Simulation summary

Formula & Symmetry & System & experiment & Method & Remark & Result \\
\hline
LiTiF4 & I41md & - & - & r2SCAN+U & - & theoretical bandgap 1.8 eV \\
Hf2NbCo3 & P-3m1 & - & - & r2SCAN & - & volume 15 Å³/atom \\
CsSmO2 & P63/mmc & - & - & PBE & 4f moments left out & magnetic moment 0.0 Bohr magnetons per atom \\
LiTlO2 & I41/amd & - & - & r2SCAN with spin-orbit coupling & - & signed inversion gap at the r2SCAN level (positive if normal, negative if inverted) 1.77 eV \\
CaRh3B2 & P6/mmm & - & - & PBEsol, fully quasi-harmonic & - & average linear CTE at 300 K from full quasi-harmonic PBEsol calculations 8.8 ×10⁻⁶ K⁻¹ \\
AgBiCdSe3 & Cmcm & - & - & r2SCAN & - & magnetic moment 0.0 Bohr magnetons per atom \\
Li3Yb3BiSb2 & P-62m & - & - & r2SCAN & - & crystal density 7.45 g/cm³; E_hull (compound itself excluded from the hull) -7 meV per atom; cohesion energy 3.03 eV/atom; electronic density of states at the Fermi level N(EF) 0.18 per eV per atom \\
YTiO2N & P212121 & - & - & HSE06+D3 & - & theoretical bandgap 3.0 eV \\
U2O2Se & P-3m1 & - & - & HSE06 & - & volume 19 Å³/atom \\
LaNi4Al & Cmmm & - & LaNi4Al (alloy, P6/mmm): bulk modulus 129.2 GPa (0 K, resonant ultrasound) & r2SCAN & - & bulk elastic modulus 135 GPa \\
MnInBr3 & Pnma & - & - & r2SCAN+U & - & crystal density 4.57 g/cm³; E_hull (compound itself excluded from the hull) 0 meV per atom \\
ZnTaO3F & Amm2 & - & - & r2SCAN & - & volume 12 Å³/atom \\
CaAlSi & C2/m & - & - & PBEsol & - & magnetic moment 0.0 Bohr magnetons per atom \\
AgMnF3 & I4/mcm & element: Mn & - & r2SCAN+U+V (U and V by linear response) & - & r2SCAN+U+V band gap 2.31 eV \\
ScBeSi & P-6m2 & - & - & r2SCAN & - & crystal density 3.01 g/cm³; E_hull (compound itself excluded from the hull) -30 meV per atom; cohesion energy 4.79 eV/atom; electronic density of states at the Fermi level N(EF) 0.37 per eV per atom \\
Eu2MgH6 & P-3m1 & - & - & HSE06 & - & theoretical minimum vertical gap between the valence and conduction bands 2.16 eV \\